r2SCAN+rVV10 run on germanium(II) iodide in P6₃mc, hexagonal, 2D slab, 1-layer finished: calculated energy band gap = 2.4 eV; vs experimental value: bulk GeI2 (P-3m1): band gap 2.59 eV (optical measurement)
DFT-r2SCAN run on NiCo₂Ge₂ in P6̄m2, hexagonal (remark: not the ground state) finished: calculated energy band gap = 0.0 eV
HISS+SOC run on LaAgO in P4/nmm, (100) surface, 10.0 Å film finished: calculated energy band gap = 0.2 eV
DFT-PBEsol run on IrNi₅ in Cm, monoclinic, (010) surface plane, 3.8-Å-thick slab finished: calculated energy band gap = 0.0 eV
HISS run on calcium dioxide in C2/c, monoclinic finished: calculated energy band gap = 6.6 eV
DFT-HSE06 run on CoNiCu₆ in P3m1, trigonal finished: calculated energy band gap = 0.0 eV
DFT-HSE06 run on SrHOBr in C2/m, monoclinic, (010) surface plane, 6.4-Å-thick slab finished: calculated energy band gap = 5.3 eV
DFT-PBEsol run on MgBi₂O₆ in P4₂/mnm, tetragonal finished: calculated energy band gap = 0.0 eV; vs experimental value: band gap 1.66 eV (trirutile, powder, UV-Vis diffuse reflectance)